DFT results

- CaMg2Bi2 (space group P-3m1), at 2 GPa: WC volume per atom 28 Å³/atom [experimental value: CaMg2Bi2 (P-3m1) at ambient pressure: volume 29.76 Å³/atom (diffraction)]
- Zr3ZnGa3Ge2 (space group P-62m, #189): MACE-MPA-0 (machine-learned potential) volume per atom 18 Å³/atom
- LiMnBr4 (space group I-4, #82): PET-OMat-S (machine-learned potential) volume per atom 35 Å³/atom
- Zn5SSe2Te2 (space group R3m): Stillinger-Weber (force field) volume per atom 25 Å³/atom